Calculated properties

## rutile TiO2 (P42/mnm)
CHGNet 0.3.0 (machine-learned potential) results
average volume per atom: 10.7 Å3/atom
expt.: volume 10.39 Å³/atom (diffraction)

## RuCuAl4 (P21/m)
SevenNet-l3i5 (machine-learned potential) results
remark: without LO-TO splitting
ω_max(Γ): 386 cm⁻¹

## Cu3SSe2 (Cmcm), selenium-site chlorine, site fraction 1/12
PBE+D3(BJ) results
remark: doubtful: it includes the strain energy of another functional's geometry
substitutional energy: 0.20 eV

## HfMoCN (P3m1), (11-20) surface, film 8.9 angstroms in thickness
DFT (PBEsol) results
surface energy: 2.92 J/m²

## ordered Sn0.5Ge0.5Se0.5Te0.5 (Cm), (010) surface, film 6.3 angstroms in thickness
DFT (PBEsol) results
mean NN distance: 2.646 Å
geometric slab thickness excluding atomic radii: 4.378 Å
separation of the closest pair of atoms: 2.560 Å

## alpha-PbO (P4/nmm), sheet, 2 layers
PW91 results
conduction band minimum below the vacuum level: 2.27 eV

## V3CN2 (P-3m1), (10-10) surface, film 7.6 angstroms in thickness
DFT-LDA results
vacuum work function: 4.65 eV

## Cd2Zn4S3Se3 (Cm)
DFT (PBE) results
average volume per atom: 23.7 Å3/atom

## beta-trisilicon tetranitride, (0001) surface, film 4.4 angstroms in thickness
HSE06@PBE results
E_vac − E_VBM: 6.73 eV

## nickel monoaluminide (Pmmn), (001) surface, film 5.1 angstroms in thickness
PET-OMat-S (machine-learned potential) results
surface energy: 1.15 J/m²

## ordered CdAl1.5In0.5O4 (R-3m)
MACE-MPA-0 (machine-learned potential) results
bulk modulus B0: 152 GPa

## portlandite CaH2O2, atomically thin sheet, N = 3 layers
r²SCAN+D3(BJ) results
effective mass of electrons: 0.79 m0

## B3As2Sb (P3m1)
revTPSS results
calculated bandgap: 0.58 eV

## CaCdBi4O12 (Pm)
MACE-MPA-0 (machine-learned potential) results
formation energy from the elements: -1.19 eV/atom

## MoRu (P-6m2), (11-20) surface, film 5.5 angstroms in thickness
BLYP results
D(E) averaged from about 0.2 eV below to about 0.2 eV above EF: 1.191 states/eV per atom

## α-quartz SiO2 (P3221), (0001) surface, 9.1 Å film
PBE+D3 results
E_vac − E_VBM: 8.39 eV
expt.: SiO2 (amorphous): ionisation energy 9.4 eV